Calculated properties

1. Ba4 P2 S1 (I41/amd, No. 141), neutral Ba vacancy (VBa), 28-atom cell: r2SCAN (remark: doubtful: differences from other cells or methods may come from unequal k-meshes, smearings or other settings) largest local spin magnetic moment μ_spin 0.547 Bohr magnetons
2. F6 Mo1 Nb1 (P4/mmm, No. 123): HSE06 largest local spin magnetic moment μ_spin 2.579 Bohr magnetons
3. (100)-oriented Cu1 Ni1 O2 surface (C2/m, No. 12), 7.2 Å film: HSE06 (remark: doubtful) largest local spin magnetic moment μ_spin 1.658 Bohr magnetons
4. Cs3MnH5 (I4/mcm): LDA largest local spin magnetic moment μ_spin 4.019 Bohr magnetons
5. Cs4 O4 Ru1, (010)-oriented film, about 13 Å thick (on the ordered crystal's own axes): HSE06 largest local spin magnetic moment μ_spin 1.148 Bohr magnetons
6. tetragonal SrCuO2, Re incorporated on the Sr sublattice (ReSr), 1 in 8: r2SCAN (remark: doubtful: differences from other cells or methods may come from unequal k-meshes, smearings or other settings) largest local spin magnetic moment μ_spin 1.327 Bohr magnetons
7. Y2MnSe4 (I41/amd): r²SCAN+rVV10 largest local spin magnetic moment μ_spin 4.478 Bohr magnetons
8. InZnVF6 (P312), (11-20) surface, 5.3 Å film: HSE06 largest local spin magnetic moment μ_spin 1.578 Bohr magnetons
9. TiP (titanium phosphide) (I41md, No. 109): HSE06 largest local spin magnetic moment μ_spin 0.663 Bohr magnetons
10. bandylite (H4CuBO4Cl): TASK largest local spin magnetic moment μ_spin 0.733 Bohr magnetons
11. Br2 Co1 Cr1 S2 (P21/m, No. 11): HSE03 largest local spin magnetic moment μ_spin 3.093 Bohr magnetons
12. Cu2 H2 Na1 O10 Se2 (C2/m, No. 12): PBEsol largest local spin magnetic moment μ_spin 0.272 Bohr magnetons
13. LiSr2Fe2N3 (C2/c): HSE12s largest local spin magnetic moment μ_spin 3.030 Bohr magnetons
14. ZnGeO3 (Pnma), Bi substituting for Ge, 1 in 8: HLE17 largest local spin magnetic moment μ_spin 0.158 Bohr magnetons
15. Cu3Nb2O8 (P-1): r2SCAN (remark: not the ground state) largest local spin magnetic moment μ_spin 0.681 Bohr magnetons; vs measured: ordered moment 0.69 μB (triclinic, polar helicoidal magnetic phase, powder, for Cu, 1.6 K)
16. (110)-oriented Co1 Ga1 Hf1 Ni1 surface (F-43m, No. 216), 4.2 Å film: PBEsol largest local spin magnetic moment μ_spin 0.000 Bohr magnetons
17. Cu2 O8 Ti3 (C2/m, No. 12): GAM (remark: not the ground state) largest local spin magnetic moment μ_spin 0.532 Bohr magnetons
18. ScHf2NbO8 (C2), F substituting for O (4-fold site), 1 in 16: r²SCAN+rVV10 (remark: doubtful: the result may have an error that comes from the set-up or the analysis) largest local spin magnetic moment μ_spin 0.528 Bohr magnetons
19. Ba2 Mn1 O5 S1 Sr1 (I4mm, No. 107): PBEsol largest local spin magnetic moment μ_spin 1.442 Bohr magnetons
20. (010)-oriented Ag2 Se4 Tl2 U1 surface (C2/m, No. 12), 4.2 Å film: PBEsol largest local spin magnetic moment μ_spin 1.799 Bohr magnetons
21. CaIn2SnO6 (R3), neutral In vacancy (site 1 of 2), 30-atom cell: LDA (remark: doubtful: the cell, or its vacuum, may be too small for this result) largest local spin magnetic moment μ_spin 0.560 Bohr magnetons
22. GdVO4 (gadolinium vanadate), (100)-oriented film, about 7 Å thick, with Se for the outermost O: HISS largest local spin magnetic moment μ_spin 6.928 Bohr magnetons
23. S8 Ti1 V1 Zr2 (P-3m1, No. 164), neutral Ti on the Zr site (Ti_Zr), 36-atom cell: r²SCANh (remark: doubtful: the cells may differ in a second way, such as a distortion that only some of them made, so their differences needn't come from the stated change) largest local spin magnetic moment μ_spin 1.436 Bohr magnetons
24. Cr1 Li2 Na1 O4 (I-42m, No. 121): mTASK largest local spin magnetic moment μ_spin 1.077 Bohr magnetons
25. Ba1 O6 Rh1 Ta1 (P312, No. 149): AM05 largest local spin magnetic moment μ_spin 1.036 Bohr magnetons
26. (100)-oriented Ag2 Ba2 Co1 O2 Se2 surface (I4/mmm, No. 139), 8.1 Å film: HSE06 (remark: doubtful: the cells may be in different spin or electronic states, so their differences needn't come from the stated change) largest local spin magnetic moment μ_spin 2.522 Bohr magnetons
27. Sr2CuCrO3S (P4/nmm), (100) surface, 3.9 Å film: PBEsol largest local spin magnetic moment μ_spin 2.312 Bohr magnetons
28. Mg2MnI6 (P-31m), sheet, 2 layers: r2SCAN largest local spin magnetic moment μ_spin 4.633 Bohr magnetons
29. Co5 Pt4 (I4/mmm, No. 139): HSE06 largest local spin magnetic moment μ_spin 2.330 Bohr magnetons
30. VAlF5 (Immm), (001) surface, 11.3 Å film: GAM largest local spin magnetic moment μ_spin 2.740 Bohr magnetons
31. alpha-copper gallium oxide, Zr incorporated on the Cu sublattice (ZrCu), 14.3% Zr: HSE06 (remark: doubtful: differences from other cells or methods may come from unequal k-meshes, smearings or other settings) largest local spin magnetic moment μ_spin 0.696 Bohr magnetons
32. Ba2PoMnO6 (Fm-3m), neutral Po vacancy, 40-atom cell: PBEsol (remark: not the ground state) largest local spin magnetic moment μ_spin 2.449 Bohr magnetons